First-principles data

Q: What does GW (G₀W₀@PBE) give for Sc2InN3 (I4/mmm) (under uniaxial strain of -2.25% in the [001] direction, other dimensions fixed)?
A: The calculated band gap is 1.46 eV.

Q: What does MACE-MPA-0 (machine-learned potential) give for Hf2N (P42/mnm) (at 4 GPa)?
A: The volume is 15.2 Å³/atom.

Q: What does DFT (PBE) give for WC-type MoN (P-6m2) (-3% biaxial strain in the (10-10) plane)?
A: The volume is 9.8 Å³/atom.
In the lab, unstrained MoN (P63mc) shows a volume of 10.01 Å³/atom (diffraction).

Task: estimate the DFT (PBE) result for B2 ScRu.
Answer: density 7.309 g/cm³, mean distance to the nearest neighbour 2.783 Å, lattice constant a 3.213 Å and mean distance from the Sc site to its 8 nearest neighbours 2.783 Å
Experiment gives it a density of 7.4 g/cm³ (B2) and a = 3.203 Å (experimental lattice constant quoted from earlier work).